DFT results

TiGeTe4 (Cmc21) was studied in HSE06 with spin-orbit coupling, where its calculated band gap E_g equals 0.62 eV. Within r²SCAN, the LaAu4Ge2(131) surface (Cmmm) (remark: on (131), N next to La, H to Ge) is found to have an E_FS(NH3 dissociation, adjacent fragments, r²SCAN) of -0.10 eV. K2SrZn2O4 (C2/m) was studied in the study of doping limits (r²SCAN, against HSE06's band edges), where its upper limit of the Fermi level under n-type doping, measured down from the CBM equals 0.01 eV and its p-type pinning level E_pin − E_VBM equals 1.01 eV. uranium tetraboride (P4/mbm) was studied in r²SCAN+rVV10, where its ρ_calc equals 9.31 g/cm^3, its decomposition energy ΔE_d (compound minus competing phases) equals -112 meV/atom, its crystal binding energy relative to isolated atoms equals 6.80 eV atom⁻¹ and its electronic density of states at the Fermi level N(E_F) equals 0.13 per eV per atom. Experiment gives it a density of 9.38 g/cm³ (tetragonal) and a cohesive energy of 6.36 eV per atom (tetragonal, atomization energy from thermochemical data at 298 K). Within r²SCAN, 4H-barium manganite (P63/mmc) is found to have a largest atomic magnetic moment of 2.42 μ_B, a saturation magnetization of 0.00 T and a ferromagnetic stabilization energy relative to the lowest competing magnetic order of -88 meV per magnetic atom. In experiments on BaMnO3 (P63cm), the ordered moment is 1.31 μB (for Mn, at 1.7 K, by neutron diffraction, on a powder). Within r²SCAN+rVV10, Ba12Ga3O4 (Im-3) is found to have a magnetic moment per atom of 0.00 Bohr magnetons per atom. the CTGS(02-21) surface (P321) was studied in r²SCAN, where its surface energy equals 1.25 J/m^2. Within r²SCAN, silver nitrate (R3c) is found to have a formation enthalpy of -0.29 eV atom⁻¹. Experiment gives AgNO3 (Pbca) a formation enthalpy of -124 kJ/mol (298 K).